Simulation summary

Within PBEsol, K4Au2PBi in Amm2 (+2% uniaxial strain along [100]) is found to have a computed Eg (direct) of 0.934 eV. NbF₅ in P4/n, tetragonal (under an applied pressure of 4.5 GPa) was studied in DD-r2SCANH, where its computed Eg (direct) equals 9.574 eV. Bi₂MgTe₄ in R3̄m, rhombohedral was studied in evGW0@PBEsol, where its computed Eg (direct) equals 1.105 eV. Al₃N₂As in I4̄m2, tetragonal (+0.75% biaxial strain parallel to (001)) was studied in HSE06, where its computed Eg (direct) equals 0.948 eV. Ag₂KAsCl₆ in R3, rhombohedral (at the lattice parameters of KAg₂SbCl₆) was studied in HSE06, where its computed Eg (direct) equals 4.057 eV. Within mBEEF, Ag₆RbCsTe₄ in C2/m, monoclinic is found to have a computed Eg (direct) of 2.637 eV. C₅H₅ClIN in P2₁/m, monoclinic (uniaxial strain ε = -1.5% along [001]) was studied in evGW0@PBEsol, where its computed Eg (direct) equals 4.907 eV. AlGaPAs in Pmm2, orthorhombic (under an applied pressure of 1.5 GPa) was studied in M08-SO, where its computed Eg (direct) equals 3.898 eV. Within DSH, C₂₀H₁₆Br₂ in P1̄, triclinic (+1.6% biaxial strain parallel to (001)) is found to have a computed Eg (direct) of 5.835 eV. GaInCl₆ in C2, monoclinic was studied in DD-r2SCANH, where its computed Eg (direct) equals 6.785 eV and its median photon energy hν for optical transitions equals 12.09 eV. Sr₄PBiSe in I4mm, tetragonal was studied in SCAN+rVV10, where its computed Eg (direct) equals 0.578 eV. AlAsSiS in P3m1, trigonal (+1% biaxial strain parallel to (0001)) was studied in r2SCAN+D3(BJ), where its computed Eg (direct) equals 2.137 eV. Within HSE06, CaIrO3-type MgGeO₃ is found to have a computed Eg (direct) of 4.735 eV and a median photon energy hν for optical transitions of 12.88 eV. Measurements on MgGeO3 (Pbca) find an optical gap of 5.68 eV (polycrystal, 295 K, diffuse reflectance). Within r2SCANh, SrO2 in I4/mmm (+1% uniaxial strain along [100]) is found to have a computed Eg (direct) of 4.253 eV. Within HSE06, Cu2HgGa2S5 in Cm (on the lattice of Cu2HgIn2S5) is found to have a computed Eg (direct) of 0.891 eV. Within HSE06, Sn₂HfZr₂Se₁₀ in P3m1, trigonal is found to have a computed Eg (direct) of 1.677 eV.